According to PET-OMat-S+D3(BJ) (machine-learned potential), orthorhombic MoWSSe₃ (space group Pmn2₁) has a shear modulus (Hill average) of 36.14 GPa, a Young's modulus (Hill average) of 89.25 GPa and a Poisson's ratio (Hill average) of 0.235.

At the LDA level, a neutral N vacancy in BN (space group Cmc21) (under +1% of biaxial strain in the (11-20) plane, 32-atom cell) shows a theoretical widest gap near the Fermi level of 3.523 eV and a theoretical gap between filled and empty levels of 0.132 eV. Experimentally, undoped BN (hexagonal, P63/mmc) has a band gap of 5.9 eV.

At the HSE06@PBE level, the (010) surface of CdZn2SSe2 (space group Cm) (8.1 Å film) shows an ionization potential of 6.49 eV.

According to GGA-PBEsol, V_As⁰ (next to 1 Al and 3 Ga) in trigonal Al₂GaAs₃ (space group P3m1) (periodic cell with 24 atoms) has a mean outward shift of the defect site's first shell of neighbours of -0.201 Å and a largest shift of a host atom of 0.531 Å.

At the rev-vdW-DF2 level, Te_Ti⁰ in trigonal TiMoSe₂Te₂ (space group P3m1) (24-atom simulation cell, with respect to the elemental phases) shows a formation energy of 3.64 eV.

At the LDA level, a freestanding sheet of rhombohedral BiSnSbTe₄ (space group R3m) (1-layer) shows an ionization potential of 5.24 eV.

According to HSE06@PBE, defect chalcopyrite CdAl2Se4 (space group I-4) has a theoretical band gap of 2.97 eV. In experiments on it, the band gap is 3.08 eV (13 K, optical energy gap).

At the PBE0@PBE level, the (010) face of alpha-PbO2-type germanium dioxide (5.4 Å slab) shows a theoretical band gap of 3.93 eV. In experiments on bulk GeO2 (amorphous), the optical gap is 5.6 eV (absorption edge, fused glass).